Computed values

With HSE06@PBE, we obtain for B1 zinc monoxide a theoretical band gap of 2.63 eV. In the lab, ZnO (P63mc) shows a band gap of 3.4 eV (0 K).
Calculations on Mn3 N1 Zn1 in No. 221 (on the lattice of Ni3ZnN) with DFT-r2SCAN yield a theoretical band gap of 0.00 eV.
With GW (G0W0@PBE), we obtain for 4H-SiC in P63mc (at 3 GPa) a theoretical band gap of 3.08 eV. As measured, SiC (4H, P63mc) at ambient pressure has a band gap of 3.2 eV (indirect).
Calculations on In2 N5 Sc2 Y1 in No. 44 with r2SCAN+rVV10+SOC yield a theoretical band gap of 1.40 eV.
With DFT-r2SCAN, we obtain for Ge1 Pb1 in No. 216 (+2.25% biaxial strain in the (110) plane) a theoretical band gap of 0.00 eV.
Calculations on C1 Hf2 N4 Ti3 in No. 160 (-1% biaxial strain in the (0001) plane) with DFT-PBE yield a theoretical band gap of 0.00 eV.
With HSE06@PBE, we obtain for In3GaP4 in P-43m a theoretical band gap of 1.29 eV. Experimentally, In0.75Ga0.25P (P63mc) has a band gap of 1.6 eV (nanostructure, 10 K, photoluminescence assigned to band-to-band emission).
Calculations on Ga3 In1 Se4 in No. 156 (-1.5% biaxial strain in the (0001) plane) with GW (G0W0@PBE) yield a theoretical band gap of 1.74 eV.
With HSEsol, we obtain for Zn5S3Se2 in R3m a theoretical band gap of 2.50 eV.
With DFT-HSE06, we obtain for a 2D sheet of Re2 S3 Se1 (on the lattice of W2S3Se) a theoretical band gap of 0.00 eV.
With HSE06@PBE, we obtain for Cd2SnGeO6 in R3 a theoretical band gap of 2.08 eV.
Calculations on Ge1 Sb2 Se2 Te2 in No. 166 (-3% biaxial strain in the (0001) plane) with r2SCAN+rVV10 yield a theoretical band gap of 0.00 eV.
With HSE06+D3(BJ), we obtain for MoSTe in F-43m a theoretical band gap of 0.00 eV.
Calculations on RuNiAl4 in I4/mmm with DFT-PBE yield a theoretical band gap of 0.00 eV.
With DFT-PBE, we obtain for F2 H1 Li1 in No. 166 (+1% biaxial strain in the (0001) plane) a theoretical band gap of 8.01 eV.
Calculations on K1 La1 O6 Ti2 in No. 123 (P4/mmm order with 67% unlike pairs) with DFT-r2SCAN yield a theoretical band gap of 2.21 eV.